First-principles data

tetragonal Cu2BeGeS4 [I-42m, no. 121] (temperature: 300) was studied in Boltzmann equation in r²SCAN, where its Tr(κL)/3 (r2SCAN, T = 300 K) equals 9.2 W/(m K), its κ_lat along the lowest-conductivity axis (T = 300 K, BTE, r²SCAN) equals 8.64 W/(m K), its ratio of κL in the most conductive direction to that in the least conductive at 300 K (Boltzmann transport, r²SCAN) equals 1.10, its average relative linewidth ⟨Γ/ω⟩ at 300 K from the r2SCAN phonon Boltzmann equation equals 2.1 % and its Wigner coherence term as a fraction of the total lattice thermal conductivity at 300 K (r2SCAN, Boltzmann transport) equals 2 %.
Within Boltzmann equation in r²SCAN, orthorhombic Sr2LaAlO5 [Pna21, no. 33] (temperature: 300) is found to have a Tr(κL)/3 (r2SCAN, T = 300 K) of 1.8 W/(m K), a κ_lat along the lowest-conductivity axis (T = 300 K, BTE, r²SCAN) of 1.69 W/(m K), a ratio of κL in the most conductive direction to that in the least conductive at 300 K (Boltzmann transport, r²SCAN) of 1.17, an average relative linewidth ⟨Γ/ω⟩ at 300 K from the r2SCAN phonon Boltzmann equation of 3.7 % and a Wigner coherence term as a fraction of the total lattice thermal conductivity at 300 K (r2SCAN, Boltzmann transport) of 32 %.
orthorhombic BaSm2O4 [Pnma, no. 62] (temperature: 300) was studied in Boltzmann equation in r²SCAN, where its Tr(κL)/3 (r2SCAN, T = 300 K) equals 3.91 W/(m K), its κ_lat along the lowest-conductivity axis (T = 300 K, BTE, r²SCAN) equals 2.51 W/(m K), its ratio of κL in the most conductive direction to that in the least conductive at 300 K (Boltzmann transport, r²SCAN) equals 2.46, its mode-averaged phonon linewidth normalized by frequency at 300 K with the r2SCAN meta-GGA equals 2.9 % and its Wigner coherence term as a fraction of the total lattice thermal conductivity at 300 K (r2SCAN, Boltzmann transport) equals 11 %.
Within Boltzmann equation in r²SCAN, vysotskite (palladium sulfide) is found to have a Tr(κL)/3 (r2SCAN, T = 300 K) of 21.9 W/(m K).
Within Boltzmann equation in r²SCAN, orthorhombic LuCo3O6 [Cmcm, no. 63] (temperature: 300) is found to have a Tr(κL)/3 (r2SCAN, T = 300 K) of 34.0 W/(m K), a κ_lat along the lowest-conductivity axis (T = 300 K, BTE, r²SCAN) of 14.23 W/(m K), a ratio of κL in the most conductive direction to that in the least conductive at 300 K (Boltzmann transport, r²SCAN) of 3.37, an average relative linewidth ⟨Γ/ω⟩ at 300 K from the r2SCAN phonon Boltzmann equation of 0.6 % and a Wigner coherence term as a fraction of the total lattice thermal conductivity at 300 K (r2SCAN, Boltzmann transport) of 1 %.
monoclinic Li12ScF15 [C2/m, no. 12] (temperature: 300) was studied in Boltzmann equation in r²SCAN, where its Tr(κL)/3 (r2SCAN, T = 300 K) equals 3.55 W/(m K), its κ_lat along the lowest-conductivity axis (T = 300 K, BTE, r²SCAN) equals 3.31 W/(m K), its ratio of κL in the most conductive direction to that in the least conductive at 300 K (Boltzmann transport, r²SCAN) equals 1.19, its mode-averaged phonon linewidth normalized by frequency at 300 K with the r2SCAN meta-GGA equals 5.5 % and its Wigner coherence term as a fraction of the total lattice thermal conductivity at 300 K (r2SCAN, Boltzmann transport) equals 32 %.
Within Boltzmann equation in r²SCAN, rhombohedral Th3P2N2 [R-3m, no. 166] is found to have a Tr(κL)/3 (r2SCAN, T = 300 K) of 12.3 W/(m K).
NdTaO4 [P21/c] (temperature: 300) was studied in Boltzmann equation in r²SCAN, where its Tr(κL)/3 (r2SCAN, T = 300 K) equals 3.05 W/(m K), its κ_lat along the lowest-conductivity axis (T = 300 K, BTE, r²SCAN) equals 2.04 W/(m K), its ratio of κL in the most conductive direction to that in the least conductive at 300 K (Boltzmann transport, r²SCAN) equals 1.94, its mode-averaged phonon linewidth normalized by frequency at 300 K with the r2SCAN meta-GGA equals 2.7 % and its Wigner coherence term as a fraction of the total lattice thermal conductivity at 300 K (r2SCAN, Boltzmann transport) equals 17 %.
monoclinic Zn2Te3O8 [C2/c, no. 15] (temperature: 300) was studied in Boltzmann equation in r²SCAN, where its Tr(κL)/3 (r2SCAN, T = 300 K) equals 1.89 W/(m K), its κ_lat along the lowest-conductivity axis (T = 300 K, BTE, r²SCAN) equals 1.61 W/(m K), its ratio of κL in the most conductive direction to that in the least conductive at 300 K (Boltzmann transport, r²SCAN) equals 1.50, its average relative linewidth ⟨Γ/ω⟩ at 300 K from the r2SCAN phonon Boltzmann equation equals 3.5 % and its Wigner coherence term as a fraction of the total lattice thermal conductivity at 300 K (r2SCAN, Boltzmann transport) equals 23 %.
Experiment gives MgTiO3 (R-3) a thermal conductivity of 7.53 W/(m K) (commercial dielectric ceramic grade). Within Boltzmann equation in r²SCAN, geikielite (magnesium titanate) [R-3, no. 148] (temperature: 300) is found to have a Tr(κL)/3 (r2SCAN, T = 300 K) of 12.0 W/(m K), a κ_lat along the lowest-conductivity axis (T = 300 K, BTE, r²SCAN) of 11.42 W/(m K), a ratio of κL in the most conductive direction to that in the least conductive at 300 K (Boltzmann transport, r²SCAN) of 1.07, an average relative linewidth ⟨Γ/ω⟩ at 300 K from the r2SCAN phonon Boltzmann equation of 1.8 % and a Wigner coherence term as a fraction of the total lattice thermal conductivity at 300 K (r2SCAN, Boltzmann transport) of 5 %.
Ir2S3 [Pbcn] was studied in Boltzmann equation in r²SCAN, where its Tr(κL)/3 (r2SCAN, T = 300 K) equals 27.8 W/(m K).
Within Boltzmann equation in r²SCAN, cubic Ra2YNbO6 [Fm-3m, no. 225] (temperature: 300) is found to have a Tr(κL)/3 (r2SCAN, T = 300 K) of 4.88 W/(m K), a κ_lat along the lowest-conductivity axis (T = 300 K, BTE, r²SCAN) of 4.88 W/(m K), a ratio of κL in the most conductive direction to that in the least conductive at 300 K (Boltzmann transport, r²SCAN) of 1.00, an average relative linewidth ⟨Γ/ω⟩ at 300 K from the r2SCAN phonon Boltzmann equation of 2.6 % and a Wigner coherence term as a fraction of the total lattice thermal conductivity at 300 K (r2SCAN, Boltzmann transport) of 7 %.
Within Boltzmann equation in r²SCAN, β-PtO2 [Pnnm] (temperature: 300) is found to have a Tr(κL)/3 (r2SCAN, T = 300 K) of 124.6 W/(m K).
Within Boltzmann equation in r²SCAN, 3R delafossite YCuO2 is found to have a Tr(κL)/3 (r2SCAN, T = 300 K) of 20.3 W/(m K).
Within Boltzmann equation in r²SCAN, BaZn2N2 [P-3m1] (temperature: 300) is found to have a Tr(κL)/3 (r2SCAN, T = 300 K) of 3.78 W/(m K), a κ_lat along the lowest-conductivity axis (T = 300 K, BTE, r²SCAN) of 3.74 W/(m K), a ratio of κL in the most conductive direction to that in the least conductive at 300 K (Boltzmann transport, r²SCAN) of 1.03, a mode-averaged phonon linewidth normalized by frequency at 300 K with the r2SCAN meta-GGA of 5.0 % and a Wigner coherence term as a fraction of the total lattice thermal conductivity at 300 K (r2SCAN, Boltzmann transport) of 6 %.
As measured, ZrO2 (phase not stated) has a thermal conductivity of 1.97 W/(m K) (crucible material). orthorhombic zirconia [Pbcn, no. 60] (temperature: 300) was studied in Boltzmann equation in r²SCAN, where its Tr(κL)/3 (r2SCAN, T = 300 K) equals 7.39 W/(m K).
orthorhombic cobalt phosphosulfide [Pmn21, no. 31] (temperature: 300) was studied in Boltzmann equation in r²SCAN, where its Tr(κL)/3 (r2SCAN, T = 300 K) equals 68.1 W/(m K).
NaAuF4 [I4/mcm] (temperature: 300) was studied in Boltzmann equation in r²SCAN, where its Tr(κL)/3 (r2SCAN, T = 300 K) equals 1.54 W/(m K).
Within Boltzmann equation in r²SCAN, tetragonal cesium tellurate [P4122, no. 91] (temperature: 300) is found to have a Tr(κL)/3 (r2SCAN, T = 300 K) of 0.59 W/(m K), a κ_lat along the lowest-conductivity axis (T = 300 K, BTE, r²SCAN) of 0.36 W/(m K), a ratio of κL in the most conductive direction to that in the least conductive at 300 K (Boltzmann transport, r²SCAN) of 2.87, an average relative linewidth ⟨Γ/ω⟩ at 300 K from the r2SCAN phonon Boltzmann equation of 4.1 % and a Wigner coherence term as a fraction of the total lattice thermal conductivity at 300 K (r2SCAN, Boltzmann transport) of 34 %.
tolovkite (IrSbS) [P213, no. 198] (temperature: 300) was studied in Boltzmann equation in r²SCAN, where its Tr(κL)/3 (r2SCAN, T = 300 K) equals 22.7 W/(m K).
Within Boltzmann equation in r²SCAN, orthorhombic rubidium triborate [P212121, no. 19] (temperature: 300) is found to have a Tr(κL)/3 (r2SCAN, T = 300 K) of 1.51 W/(m K), a κ_lat along the lowest-conductivity axis (T = 300 K, BTE, r²SCAN) of 1.10 W/(m K), a ratio of κL in the most conductive direction to that in the least conductive at 300 K (Boltzmann transport, r²SCAN) of 1.72, an average relative linewidth ⟨Γ/ω⟩ at 300 K from the r2SCAN phonon Boltzmann equation of 2.8 % and a Wigner coherence term as a fraction of the total lattice thermal conductivity at 300 K (r2SCAN, Boltzmann transport) of 22 %.
Within Boltzmann equation in r²SCAN, tetragonal CdPdF4 [I4/mcm, no. 140] (temperature: 300) is found to have a Tr(κL)/3 (r2SCAN, T = 300 K) of 4.6 W/(m K).
Within Boltzmann equation in r²SCAN, α-Na2S2 [P-62m] is found to have a Tr(κL)/3 (r2SCAN, T = 300 K) of 1.89 W/(m K).
rhombohedral KYO2 [R-3m, no. 166] (temperature: 300) was studied in Boltzmann equation in r²SCAN, where its Tr(κL)/3 (r2SCAN, T = 300 K) equals 8.8 W/(m K), its κ_lat along the lowest-conductivity axis (T = 300 K, BTE, r²SCAN) equals 4.65 W/(m K), its ratio of κL in the most conductive direction to that in the least conductive at 300 K (Boltzmann transport, r²SCAN) equals 2.35, its average relative linewidth ⟨Γ/ω⟩ at 300 K from the r2SCAN phonon Boltzmann equation equals 1.7 % and its Wigner coherence term as a fraction of the total lattice thermal conductivity at 300 K (r2SCAN, Boltzmann transport) equals 2 %.
Within Boltzmann equation in r²SCAN, monoclinic lanthanum niobate [P21/c, no. 14] (temperature: 300) is found to have a Tr(κL)/3 (r2SCAN, T = 300 K) of 2.97 W/(m K), a κ_lat along the lowest-conductivity axis (T = 300 K, BTE, r²SCAN) of 2.32 W/(m K), a ratio of κL in the most conductive direction to that in the least conductive at 300 K (Boltzmann transport, r²SCAN) of 1.55, a mode-averaged phonon linewidth normalized by frequency at 300 K with the r2SCAN meta-GGA of 2.7 % and a Wigner coherence term as a fraction of the total lattice thermal conductivity at 300 K (r2SCAN, Boltzmann transport) of 18 %.
rhombohedral K3TmU3O12 [R-3m, no. 166] (temperature: 300) was studied in Boltzmann equation in r²SCAN, where its Tr(κL)/3 (r2SCAN, T = 300 K) equals 3.01 W/(m K), its κ_lat along the lowest-conductivity axis (T = 300 K, BTE, r²SCAN) equals 2.89 W/(m K), its ratio of κL in the most conductive direction to that in the least conductive at 300 K (Boltzmann transport, r²SCAN) equals 1.13, its mode-averaged phonon linewidth normalized by frequency at 300 K with the r2SCAN meta-GGA equals 4.1 % and its Wigner coherence term as a fraction of the total lattice thermal conductivity at 300 K (r2SCAN, Boltzmann transport) equals 21 %.
Experimentally, AlTaO4 (C2/m) has a thermal conductivity of 3.9 W/(m K) (polycrystal, 94.5% dense, 298 K, laser flash with DSC heat capacity). Within Boltzmann equation in r²SCAN, alumotantite (aluminum tantalate) (temperature: 300) is found to have a Tr(κL)/3 (r2SCAN, T = 300 K) of 11.1 W/(m K), a κ_lat along the lowest-conductivity axis (T = 300 K, BTE, r²SCAN) of 6.80 W/(m K), a ratio of κL in the most conductive direction to that in the least conductive at 300 K (Boltzmann transport, r²SCAN) of 2.04, an average relative linewidth ⟨Γ/ω⟩ at 300 K from the r2SCAN phonon Boltzmann equation of 1.2 % and a Wigner coherence term as a fraction of the total lattice thermal conductivity at 300 K (r2SCAN, Boltzmann transport) of 6 %.
tetragonal BePdS2 [P42/mmc, no. 131] (temperature: 300) was studied in Boltzmann equation in r²SCAN, where its Tr(κL)/3 (r2SCAN, T = 300 K) equals 53.2 W/(m K).
As measured, Cu2ZnSnS4 (I-4) has a thermal conductivity of 4.72 W/(m K) (300 K). orthorhombic CZTS [Pmn21, no. 31] was studied in Boltzmann equation in r²SCAN, where its Tr(κL)/3 (r2SCAN, T = 300 K) equals 8.84 W/(m K).
orthorhombic Ra2WO5 [Pna21, no. 33] (temperature: 300) was studied in Boltzmann equation in r²SCAN, where its Tr(κL)/3 (r2SCAN, T = 300 K) equals 1.32 W/(m K), its κ_lat along the lowest-conductivity axis (T = 300 K, BTE, r²SCAN) equals 0.94 W/(m K), its ratio of κL in the most conductive direction to that in the least conductive at 300 K (Boltzmann transport, r²SCAN) equals 2.09, its average relative linewidth ⟨Γ/ω⟩ at 300 K from the r2SCAN phonon Boltzmann equation equals 3.5 % and its Wigner coherence term as a fraction of the total lattice thermal conductivity at 300 K (r2SCAN, Boltzmann transport) equals 25 %.
Within Boltzmann equation in r²SCAN, TaBO4 [I41/amd] (temperature: 300) is found to have a Tr(κL)/3 (r2SCAN, T = 300 K) of 46.1 W/(m K), a κ_lat along the lowest-conductivity axis (T = 300 K, BTE, r²SCAN) of 43.10 W/(m K), a ratio of κL in the most conductive direction to that in the least conductive at 300 K (Boltzmann transport, r²SCAN) of 1.21, an average relative linewidth ⟨Γ/ω⟩ at 300 K from the r2SCAN phonon Boltzmann equation of 0.6 % and a Wigner coherence term as a fraction of the total lattice thermal conductivity at 300 K (r2SCAN, Boltzmann transport) of 1 %.
half-Heusler TiIrSb [F-43m] (temperature: 300) was studied in Boltzmann equation in r²SCAN, where its Tr(κL)/3 (r2SCAN, T = 300 K) equals 22.6 W/(m K).